Simulation summary

monoclinic Ga$_{2}$O$_{3}$, (100) facet, 6.0 Å slab
functional: r2SCAN
computed band gap: 2.86 eV
measured: bulk Ga2O3 (β, C2/m): optical gap = 4.7 eV (single crystal, (100) face, UV transmission)

KHg2 [Imma], neutral Hg interstitial, 24-atom cell
functional: PBEsol
DOS near E$_{F}$ (about ±0.4 eV): 0.451 states/eV per atom

AlInO$_{3}$ [C2/m]
functional: PBEsol
V/N: 10.9 Å^3/atom

PbSb2O6-type CaO$_{6}$Sb$_{2}$, (11-20) facet, 5.3 Å slab
functional: PBE+D4
E$_{vac}$ − E$_{VBM}$: 7.20 eV

Cl$_{5}$FMg$_{3}$ [P3m1], neutral vacancy on the F sublattice, 36-atom supercell, elemental reference states
functional: SevenNet-0+D3(BJ) (machine-learned potential)
E$_{form}$: 4.87 eV

Al$_{4}$Ni$_{3}$ [C2/m], (001) facet, 13.6 Å slab
functional: EAM (force field)
E$_{surf}$: 1.64 J/m^2

TlBiTe2, (11-20) film, about 11 Å thick, with Sc for the outermost Bi
functional: PBEsol
conduction band minimum below the vacuum level: 4.11 eV

SrBaTi2O6 [P4/mmm]
functional: HSE03
computed band gap: 3.04 eV
measured: Ba0.5Sr0.5TiO3 (alloy, Pm-3m): optical gap = 3.05 eV (film, spin-coated at 5500 rpm on Si(100), annealed 850 C, reflectance Tauc plot)

Co$_{2}$Hf$_{3}$Si$_{3}$ [Cmcm]
functional: rev-vdW-DF2
DOS near E$_{F}$ (about ±0.4 eV): 0.721 states/eV per atom

magnesite (CMgO$_{3}$)
functional: PBEsol
computed largest eigenvalue gap in the neighborhood of the Fermi level: 4.966 eV
computed gap between the highest occupied and lowest unoccupied levels: 4.966 eV

sudburyite (PdSb) [P6$_{3}$/mmc]
functional: PBEsol
DOS near E$_{F}$ (about ±0.2 eV): 0.466 states/eV per atom

Sr2Li2AlSn [P63mc]
functional: SevenNet-l3i5 (machine-learned potential)
speed of sound (shear waves, polycrystal): 2.027 km s⁻¹
Θ$_{D}$ (elastic): 220.3 K

chalcopyrite AgGaS2 [I-42d], (110) surface, 4.0 Å film
functional: LDA
remark: doubtful: it includes the strain energy of another functional's geometry
E$_{surf}$: 0.54 J/m^2

Mg2HgSeTe2 [I-4m2], neutral Hg-on-Mg antisite, under +2.4% of biaxial strain in the (001) plane (on the ordered crystal's own axes), 30-atom cell, from the pure elements
functional: r2SCAN
remark: doubtful: it includes the strain energy of another functional's geometry
E$_{form}$: 2.08 eV

h-PRuZr [P-62m], (10-10) facet, 16.7 Å slab
functional: PBEsol
E$_{surf}$: 2.59 J/m^2

CNTi$_{2}$ [R-3m], (11-20) facet, 9.0 Å slab
functional: WC
E$_{vac}$ − E$_{F}$: 3.37 eV

CdMgS$_{4}$Zn$_{2}$ [Cm], (010) facet, 9.8 Å slab
functional: LDA
conduction band minimum below the vacuum level: 4.16 eV

ScRh3B [Pm-3m]
functional: PBE
unit cell dimension a: 4.119 Å
measured: a = 4.078 Å (diffraction)

Ga2LuInO6 [R3]
functional: HSEsol
remark: doubtful: it includes the strain energy of another functional's geometry
ΔE$_{mix}$ vs. R3 GaLuO$_{3}$ and R3 GaInO$_{3}$: 3.417 meV atom⁻¹

ordered Zr$_{0.5}$Ti$_{0.5}$Si [Pmc2$_{1}$], (010) facet, 5.2 Å slab
functional: optB88-vdW
computed band gap: 0.00 eV

Cl$_{6}$CsKSn [F-43m], (110) facet, 14.9 Å slab
functional: PBE
computed band gap: 2.58 eV

BHfNTi [R3m], neutral vacancy on the Ti sublattice, 28-site supercell
functional: PBEsol
average outward displacement of the defect's nearest neighbors: -0.355 Å
maximum host-atom displacement: 0.902 Å

Sc2GaAlO6 [R3], neutral Al vacancy, 40-atom cell
functional: PBE
net spin magnetic moment per cell: 3 μB
maximum local spin moment: 0.349 μB

ordered Sn$_{0.5}$Ge$_{0.5}$O$_{2}$ [Cmmm], (100) facet, 12.9 Å slab
functional: LDA
computed band gap: 0.74 eV